| crystal | space group | method | remark | result | experiment |
|---|---|---|---|---|---|
| V₂ZnBa₂O₈ | #14 | SCAN | - | volume per atom 15.1 Å³/atom | volume = 15.12 Å³/atom (diffraction) |
| CeTl₂P₂S₇ | #14 | r2SCAN+rVV10, corrected for spin-orbit coupling | - | formation energy -0.87 eV/atom | - |
| Ag₂KSbS₃ | #2 | rVV10 | - | volume per atom 25.2 Å³/atom | volume = 24.70 Å³/atom (293 K, diffraction) |
| iron disilicide | #64 | r2SCAN+D4 | - | volume per atom 12.1 Å³/atom | volume = 12.54 Å³/atom (diffraction) |
| pyrochlore Ta₂Sn₂O₇ | - | r2SCANh | - | calculated minimum direct band gap 2.40 eV | - |
| Ga₃CuK₂Se₆ | #15 | revTPSS | - | lattice constant a 11.075 Å; unit-cell edge length b 11.094 Å; c lattice constant 20.949 Å; crystallographic angle β 97.65 ° | - |
| PbCsI₂Br | #62 | r2SCANh | - | formation energy -1.32 eV/atom | - |
| hexagonal erbium disilicide | - | vdW-DF2 | - | volume per atom 20.1 Å³/atom | - |
| Hg₃Se₂Br₂ | #12 | revPBE+D3 | - | lattice constant a 17.433 Å; unit-cell edge length b 9.150 Å; c lattice constant 9.987 Å; crystallographic angle β 90.36 ° | a = 17.529, b = 9.408, c = 9.775 Å (on the paper's own axes) |
| Heusler SnMnCo₂ | - | HSE06+D3 | in its own antiferromagnetic order | net magnetic moment μ 0.00 μB per atom | saturation moment per atom = 1.27 μB |
| CdNa₂Ge₂Se₆ | #9 | GGA-PBEsol | - | lattice constant a 7.581 Å; unit-cell edge length b 13.224 Å; c lattice constant 12.091 Å; crystallographic angle β 98.81 ° | - |
| α-Zn₂BaAs₂ | - | HSE06 hybrid DFT | - | volume per atom 23.4 Å³/atom | volume = 23.19 Å³/atom (diffraction) |
| Ba₂B₁₀O₁₇ | #2 | SCAN | - | lattice constant a 6.714 Å; unit-cell edge length b 9.851 Å; c lattice constant 10.004 Å; α 76.73 °; crystallographic angle β 83.41 °; interaxial angle gamma 73.46 ° | - |
| RuIn3 | P42/mnm | PBE0 | - | calculated minimum direct band gap 1.69 eV | - |
| hcp Re | P63/mmc | revTPSS | - | lattice constant a 2.747 Å; c lattice constant 4.438 Å | a = 2.76, c = 4.458 Å (293 K) |
| sodium β-alumina (NaAl₁₁O₁₇) | - | vdW-DF3-opt2 | - | lattice constant a 5.625 Å; c lattice constant 22.680 Å | a = 5.59, c = 22.53 Å (β-Al2O3) |
| phenacite-type germanium(IV) nitride | - | B3LYP | - | lattice constant a 8.097 Å; c lattice constant 3.104 Å | a = 8.028, c = 3.077 Å (β) |
| uvarovite garnet Cr₂Ca₃Si₃O₁₂ | - | MS2 | - | volume per atom 10.8 Å³/atom | volume = 10.79 Å³/atom (diffraction) |
| Be3Mn4Si3O12S | P-43n | r2SCAN0 | in its own antiferromagnetic order | net magnetic moment μ 0.00 μB per atom | - |
| rock-salt tantalum monocarbide | #225 | BEEF-vdW | - | G_iso 219 GPa; orientation-averaged Young's modulus 536 GPa; isotropic Poisson's ratio 0.225; elastic stiffness constant C11 728 GPa; elastic stiffness constant C12 123 GPa; elastic stiffness constant C13 123 GPa | shear modulus = 220 GPa (B1, 300 K), Young's modulus = 560 GPa, Poisson's ratio = 0.24 (experiment of Brown et al. 1966), C11 = 595 GPa (B1, single crystal, ultrasonics), C12 = 150 GPa (B1, single crystal, neutron data) |
| rhombohedral Bi2Te3 | R-3m | vdW-DF2 | - | formation energy -0.21 eV/atom | formation enthalpy = -78.2 kJ/mol |
| C15 Al₂Ca | #227 | vdW-DF-cx | - | volume per atom 21.0 Å³/atom | volume = 21.49 Å³/atom (diffraction) |
| spinel mercury thiochromite | - | vdW-DF3-opt2 | - | formation energy -0.61 eV/atom | - |
| C15 yttrium dialuminide | - | optB86b-vdW | - | lattice constant a 7.840 Å | a = 7.86 Å (MgCu2 type (C15)) |
| sodium chlorate | #198 | r2SCANh | - | G_iso 16.0 GPa; orientation-averaged Young's modulus 41.1 GPa; isotropic Poisson's ratio 0.280; elastic stiffness constant C11 59.6 GPa; elastic stiffness constant C12 17.0 GPa; elastic stiffness constant C13 17.0 GPa | shear modulus = 13.56 GPa (cubic, 298 K, Hill average of single-crystal constants, resonance), Poisson's ratio = 0.271 (cubic, 298 K, Hill average of single-crystal constants, ultrasonic pulse), C11 = 49.2 GPa (cubic, single crystal, 298 K), C12 = 14.1 GPa (single crystal, 293 K, ultrasonic) |
| Al₂Fe₃Si₄ | #63 | PBE+D3 | - | net magnetic moment μ 0.00 μB per atom | - |
| sodalite-type WAl₆Ca₄O₁₆ | #217 | optB88-vdW | - | formation energy -3.21 eV/atom | - |
| perovskite sodium magnesium trifluoride | #62 | RPBE | - | formation energy -3.12 eV/atom | formation enthalpy = -1702 kJ/mol (powder, 298 K, precipitation calorimetry) |
| skutterudite cobalt triarsenide | - | r2SCAN+D3 | without LO-TO splitting | top zone-centre optical mode 329 1/cm | - |
| SrGa2S4 | Fddd | HSEsol | - | volume per atom 22.9 Å³/atom | - |
| AlB2-type HfB2 | P6/mmm | MS2 | - | lattice constant a 3.111 Å; c lattice constant 3.490 Å | a = 3.142, c = 3.476 Å (hexagonal) |
| smithsonite (ZnCO3) | R-3c | r2SCANh | - | G_iso 60.0 GPa; orientation-averaged Young's modulus 157 GPa; isotropic Poisson's ratio 0.311; elastic stiffness constant C11 274 GPa; elastic stiffness constant C12 120 GPa; elastic stiffness constant C13 85.2 GPa | - |